Computed values

HSE06@PBE run on lithium niobium bismuth oxide Li2NbBiO6 [R-3], ε_biax = +4.5% in the (0001) plane finished: theoretical band gap = 2.15 eV
SevenNet-l3i5 (machine-learned potential) run on cadmium monoxide, 2D slab, biaxially strained in plane by -2.4% finished: highest zone-centre vibration of the computed cell = 489.8 cm⁻¹, energy relative to the unstrained cell = 10.34 meV/atom, mean in-plane stress, positive in tension = -1.443 N/m
GGA-PBEsol run on D0a TaNi3, +1% [001] uniaxial strain finished: density of states within about 0.2 eV of the Fermi level = 0.631 states/eV per atom
revPBE+D3(BJ) run on LaGa2 [P6/mmm], on the lattice of LaCu2 finished: density of states within about 0.2 eV of the Fermi level = 0.446 states/eV per atom, mean Fermi velocity = 5.420 10⁵ m/s
GGA-PBE run on monoclinic hafnium(IV) oxide [P21/c], -3% [010] uniaxial strain (remark: doubtful) finished: hole mass (harmonic mean over directions) = 2.721 m_e
PBE+U run on Eu-Nd-Co compound EuNdCo17 [R3m] finished: volume = 13.0 Å³ per atom
GGA-PBEsol run on CoAg3Cu2Sn6 [P-3m1] finished: lattice constant a = 4.150 Å, lattice constant c = 16.02 Å, density = 8.492 g/cm³, mean distance to the nearest neighbour = 2.639 Å, shortest distance from Cu to its first shell of neighbours = 2.437 Å, longest distance from Cu to its first shell of neighbours = 2.746 Å
LDA run on ordered K0.5Li0.5Ta0.5Nb0.5Se3 [R3] finished: hole mass (harmonic mean over directions) = 0.702 m_e
MACE-MPA-0 (machine-learned potential) run on γ-tellurium(IV) oxide finished: volume = 17.0 Å³ per atom [experiment: volume 15.23 Å³/atom (diffraction)]
GGA-PBE run on cobalt nickel cadmium carbide Co3Ni3Cd2C2 [P4mm], under biaxial strain of +1.5% in the (110) plane, other dimensions fixed finished: mean distance to the nearest neighbour = 2.090 Å, shortest distance from Ni to its first shell of neighbours = 1.938 Å, longest distance from Ni to its first shell of neighbours = 1.979 Å
GGA-PBE run on PbFCl-type BaFBr, -2.4% [110] uniaxial strain finished: volume = 25.9 Å³ per atom [experiment: unstrained BaFBr (P4/nmm): volume 25.20 Å³/atom (diffraction)]
r2SCAN+SOC run on Ta3SiGe4 [P-43m] finished: theoretical band gap = 0.00 eV
LDA run on lithium copper oxide LiCuO [Cmme] finished: mean electron mass = 0.53 electron masses
GGA-PBEsol run on ordered W0.5Mo0.5C [P63/mmc], ε_biax = +1.5% in the (0001) plane finished: lattice constant a = 2.940 Å, lattice constant c = 11.27 Å, density = 11.96 g/cm³, mean distance to the nearest neighbour = 2.199 Å, shortest distance from W to its first shell of neighbours = 2.218 Å, longest distance from W to its first shell of neighbours = 2.218 Å [experiment: unstrained W0.5Mo0.5C (hexagonal P6_3/mmc, P63/mmc): a = 2.907, c = 11.372 Å (ceramic, X-ray diffraction)]
optB88-vdW run on Al3B5As8 [Pmm2] finished: hole mass (harmonic mean over directions) = 0.440 m_e
SevenNet-0 (machine-learned potential) run on alpha-HScO2 finished: volume = 10.1 Å³ per atom